Calculated properties

Task: estimate the PBE result for CsCl [P63/mmc].
Answer: volumetric mass density 2.58 g/cm^3, decomposition energy (negative if stable) 37 meV per atom and crystal binding energy relative to isolated atoms 3.05 eV/atom
Measurements on CsCl (CsCl type, Pm-3m) find a density of 3.988 g/cm³. Measurements on CsCl (Pm-3m) find a cohesive energy of 3.23 eV per atom.

Task: estimate the r2SCAN result for Li4Ca3Si2N6 [C2/m].
Answer: volumetric mass density 2.86 g/cm^3, decomposition energy (negative if stable) 8 meV per atom and crystal binding energy relative to isolated atoms 4.53 eV/atom

Q: What does HSE06+D3 give for TiGeBr6 [R3]?
A: The volume is 28 Å^3/atom.

Q: What does r²SCAN+U give for Co(AsF6)F2 [P-1]?
A: The largest atomic magnetic moment is 2.90 μ_B, the saturation magnetic polarisation Js is 0.00 T and the E(lowest non-FM order) − E(FM) is -1 meV per magnetic atom.

Task: estimate the r²SCAN+rVV10 result for BaSe11O23 [Pm].
Answer: magnetization M 0.0 μ_B/atom

Task: estimate the r2SCAN result for SrNbMo2Te3 [Pm].
Answer: volumetric mass density 6.92 g/cm^3, decomposition energy (negative if stable) 30 meV per atom, crystal binding energy relative to isolated atoms 4.55 eV/atom and electronic density of states at the Fermi level N(EF) 0.12 per eV per atom

Q: What does r2SCAN give for Cs2LiLuF6 [Fm-3m]?
A: The magnetization M is 0.0 μ_B/atom.

Task: estimate the PBE result for Zr4Ru5Rh2As6 [I4/mmm].
Answer: volume 16 Å^3/atom

Q: What does r2SCAN give for BaIn2As2 [P63/mmc]?
A: The volumetric mass density is 5.66 g/cm^3, the decomposition energy (negative if stable) is -14 meV per atom, the crystal binding energy relative to isolated atoms is 3.32 eV/atom and the electronic density of states at the Fermi level N(EF) is 0.00 per eV per atom.

Q: What does G0W0 from HSE06 give for LaMg3Sb3 [R-3] (start: HSE06)?
A: The minimum direct G0W0 band gap (HSE06 starting point) is 1.89 eV and the smallest vertical gap relative to the band gap Eg, both from HSE06-based G₀W₀ is 0.63 eV.

Task: estimate the r²SCAN+rVV10 result for Ag2SnSiSe4 [I222].
Answer: volume 24 Å^3/atom

Q: What does r2SCAN give for Y4AsP2 [I4/mmm]?
A: The ΔHf is -1.5 eV/atom.

Q: What does r²SCAN+U give for Sr4VSb3O14 [Pmc21]?
A: The volume is 13 Å^3/atom.

Q: What does r2SCAN give for Li2AuF5 [C2/c]?
A: The volumetric mass density is 4.42 g/cm^3, the decomposition energy (negative if stable) is 84 meV per atom and the crystal binding energy relative to isolated atoms is 3.52 eV/atom.

Q: What does HSE06 give for Mg3AlN3 [R3m]?
A: The calculated band gap is 3.2 eV.

Task: estimate the PBE result for CePd2In [P63/mmc].
Answer: largest atomic magnetic moment 0.64 μ_B, saturation magnetic polarisation Js 0.10 T, absolute value of the spin polarization at EF 62 % and E(lowest non-FM order) − E(FM) 2 meV per magnetic atom
In experiments on CePd2In (P63/mmc), the ordered moment is 0.11 μB (for Ce, In NMR and NQR in the antiferromagnetic state).